Calculated properties

According to PBE, nitrogen substituting for oxygen (next to 1 Si and 2 Sn) in Sn<sub>3</sub>SiO<sub>8</sub> [Cmmm, orthorhombic] (1 in 16) has a lattice parameter a of 6.633 Å, a b of 6.650 Å, a unit cell dimension c of 6.238 Å, an avg. dopant–NN distance (3 neighbors) of 2.036 Å and a volume change per atom of 0.967 %.
At the PBE+D3(BJ) level, Nb<sub>2</sub>W<sub>2</sub>Se<sub>5</sub>Te<sub>3</sub> [P3m1, trigonal] shows a lattice parameter a of 3.429 Å and a unit cell dimension c of 26.00 Å.
According to PBEsol, bismuth substituting for sulfur in a sheet of GaS (1 in 18) has a lattice parameter a of 3.599 Å, a separation of the outermost nuclei along the surface normal of 5.418 Å, an avg. dopant–NN distance (3 neighbors) of 2.743 Å and an areal strain based on area per atom of 0.625 %.
According to r2SCAN, indium substituting for silicon (site 2 of 2) in SiGe [I2<sub>1</sub>2<sub>1</sub>2<sub>1</sub>, orthorhombic] (1 in 16) has a lattice parameter a of 5.560 Å, a b of 5.560 Å, a unit cell dimension c of 11.25 Å, an avg. dopant–NN distance (4 neighbors) of 2.563 Å and a volume change per atom of 1.886 %.
According to PBEsol, manganese substituting for iron in FeCo<sub>2</sub>B [Pnma, orthorhombic] (25% Mn) has a lattice parameter a of 5.221 Å, a b of 6.481 Å, a unit cell dimension c of 4.356 Å, an avg. dopant–NN distance (2 neighbors) of 2.120 Å and a volume change per atom of 0.572 %.
As measured, AlBiO3 (perovskite, R3c) has a density of 8.201 g/cm³ (from unit-cell volume). At the PBEsol level, AlBiO3 [R-3] shows a lattice parameter a of 5.002 Å, a unit cell dimension c of 19.97 Å, a density ρ of 6.537 g/cm^3, an average distance from each atom to its closest neighbor of 1.939 Å and a minimum nearest-neighbour distance of 1.902 Å.
According to PBEsol, In<sub>2</sub>PAs [P3m1, trigonal] has a lattice parameter a of 4.221 Å and a unit cell dimension c of 6.936 Å.
According to rev-vdW-DF2, aluminum substituting for tin in PbSnO<sub>2</sub> [Imma, orthorhombic] (25% Al) has a lattice parameter a of 5.467 Å, a b of 5.551 Å, a unit cell dimension c of 9.862 Å, an avg. dopant–NN distance (4 neighbors) of 1.854 Å and a volume change per atom of -3.075 %.
At the PBE+D3(BJ) level, 1T-SnSSe shows a lattice parameter a of 3.749 Å, a unit cell dimension c of 5.894 Å, a density ρ of 5.318 g/cm^3, an average distance from each atom to its closest neighbor of 2.640 Å and an average interlayer distance d of 5.894 Å.
According to PBEsol, Zr substituting for Sn in cubic BaSnO3 [Pm-3m] (1 in 7) has a lattice parameter a of 4.142 Å, an avg. dopant–NN distance (6 neighbors) of 2.082 Å and a volume change per atom of 0.552 %.
Measurements on AlCu (body-centered orthorhombic) find a density of 5.13 g/cm³. At the PBEsol level, AlCu [P-6m2, hexagonal] shows a lattice parameter a of 2.752 Å, a unit cell dimension c of 4.033 Å, a density ρ of 5.684 g/cm^3, an average distance from each atom to its closest neighbor of 2.567 Å and a minimum nearest-neighbour distance of 2.567 Å.
According to PBE, Cu<sub>3</sub>Co<sub>3</sub>S<sub>4</sub>Se<sub>2</sub> [P3m1, trigonal] has a lattice parameter a of 3.677 Å and a unit cell dimension c of 17.32 Å.
At the PBEsol level, boron substituting for carbon (site 1 of 5) in Ti<sub>2</sub>Si<sub>3</sub>C<sub>5</sub> [Cm, monoclinic] (1 in 15) shows a lattice parameter a of 10.54 Å, a b of 3.179 Å, a unit cell dimension c of 7.808 Å, an avg. dopant–NN distance (4 neighbors) of 2.029 Å and a volume change per atom of 1.193 %.
At the PBE level, germanium substituting for arsenic (next to 3 Ga and 1 In) in InGaAs<sub>2</sub> [P3m1, trigonal] (1 in 18) shows a lattice parameter a of 4.210 Å, a unit cell dimension c of 6.966 Å, an avg. dopant–NN distance (4 neighbors) of 2.540 Å and a volume change per atom of 0.016 %.
According to LDA, gold substituting for copper in MoIrCuAl<sub>6</sub> [Cm, monoclinic] (1 in 4) has a lattice parameter a of 5.656 Å, a b of 5.654 Å, a unit cell dimension c of 9.806 Å, an avg. dopant–NN distance (8 neighbors) of 2.585 Å and a volume change per atom of 1.272 %.
According to PBEsol, TaNb<sub>2</sub>C<sub>3</sub> [P2/m, monoclinic] has a lattice parameter a of 5.448 Å, a b of 3.143 Å and a unit cell dimension c of 7.701 Å.
In experiments on PbTe (Fm-3m), a = 6.46 Å (single crystal, 300 K) and the density is 8.16 g/cm³ (given as specific gravity). At the PBEsol level, altaite (PbTe) shows a lattice parameter a of 6.436 Å, a density ρ of 8.341 g/cm^3, an average distance from each atom to its closest neighbor of 3.218 Å and a minimum nearest-neighbour distance of 3.218 Å.
According to PBE, iron substituting for copper in Au<sub>2</sub>Cu [P-3m1, trigonal] (1 in 9) has a lattice parameter a of 2.904 Å, a unit cell dimension c of 6.687 Å, an avg. dopant–NN distance (12 neighbors) of 2.792 Å and a volume change per atom of 0.210 %.
At the LDA level, YPtCu<sub>4</sub> [F-43m, cubic] shows a lattice parameter a of 6.869 Å.
According to PBE, Ga substituting for Si (site 1 of 3) in HfZrCu2Si4 [P4mm] (1 in 16) has a lattice parameter a of 3.712 Å, a unit cell dimension c of 9.026 Å, an avg. dopant–NN distance (4 neighbors) of 2.500 Å and a volume change per atom of 0.578 %.
At the PBEsol level, CSi7 [P1] (under -0.75% of biaxial strain in the (001) plane (on the ordered crystal's own axes)) shows a lattice parameter a of 3.600 Å, a b of 6.285 Å and a unit cell dimension c of 6.370 Å.
At the PBEsol level, InAl<sub>3</sub>As<sub>4</sub> [Amm2, orthorhombic] shows a lattice parameter a of 4.087 Å, a b of 8.177 Å, a unit cell dimension c of 11.56 Å, a density ρ of 4.260 g/cm^3, an average distance from each atom to its closest neighbor of 2.477 Å and a mean interatomic distance between indium and its 4 nearest neighbouring atoms of 2.592 Å.
At the PBE level, gallium substituting for zinc (site 3 of 4) in MgZn<sub>4</sub>O<sub>5</sub> [R3m, rhombohedral] (1 in 12) shows a lattice parameter a of 3.276 Å, a unit cell dimension c of 39.98 Å, an avg. dopant–NN distance (4 neighbors) of 1.910 Å and a volume change per atom of 0.766 %.
At the PBEsol level, Pb<sub>6</sub>SSe<sub>3</sub>Te<sub>2</sub> [Pm, monoclinic] shows a lattice parameter a of 7.569 Å, a b of 4.365 Å and a unit cell dimension c of 10.69 Å.
According to PBEsol, niobium substituting for hafnium in HfTiN<sub>2</sub> [P4/mmm, tetragonal] (1 in 8) has a lattice parameter a of 3.088 Å, a unit cell dimension c of 4.357 Å, an avg. dopant–NN distance (6 neighbors) of 2.195 Å and a volume change per atom of -0.537 %.
At the PBEsol level, tellurium substituting for antimony in CuPt-ordered In<sub>2</sub>AsSb [R3m, rhombohedral] (1 in 7) shows a lattice parameter a of 4.482 Å, a unit cell dimension c of 21.89 Å, an avg. dopant–NN distance (4 neighbors) of 2.901 Å and a volume change per atom of 1.039 %.
At the PBEsol level, Ge substituting for Al in Ga3AlAs4 [Pmm2] (1 in 4) shows a lattice parameter a of 4.035 Å, a b of 8.071 Å, a unit cell dimension c of 5.711 Å, an avg. dopant–NN distance (4 neighbors) of 2.507 Å and a volume change per atom of 1.027 %.
According to PBEsol, ScGaAl2As4 [I4/mmm] has a lattice parameter a of 5.345 Å and a unit cell dimension c of 10.65 Å.
In the lab, BaGe5 (Imma) shows a = 4.873, b = 8.342, c = 13.72 Å (293 K, diffraction, on the paper's own axes). According to PBEsol, BaGe5 [Imma] has a lattice parameter a of 4.859 Å, a b of 8.266 Å and a unit cell dimension c of 13.58 Å.
When MgCl2 (R-3m) is measured, a = 3.632, c = 17.795 Å and the density is 2.3 g/cm³ (298 K). At the PBE+D3(BJ) level, chloromagnesite (MgCl<sub>2</sub>) shows a lattice parameter a of 3.624 Å, a unit cell dimension c of 17.60 Å, a density ρ of 2.369 g/cm^3, an average distance from each atom to its closest neighbor of 2.504 Å and an average interlayer distance d of 5.866 Å.
Measurements on PtBi2 (Pa-3) find a = 6.701 Å (diffraction) and a density of 13.526 g/cm³ (pyrite, 298 K). According to PBEsol, pyrite-type PtBi<sub>2</sub> has a lattice parameter a of 6.722 Å, a density ρ of 13.40 g/cm^3, an average distance from each atom to its closest neighbor of 2.777 Å and a minimum nearest-neighbour distance of 2.777 Å.
Measurements on HoBi (Fm-3m) find a = 6.229 Å (rock salt). According to PBEsol, NaCl-type HoBi has a lattice parameter a of 6.280 Å, a density ρ of 10.03 g/cm^3, an average distance from each atom to its closest neighbor of 3.140 Å and a minimum nearest-neighbour distance of 3.140 Å.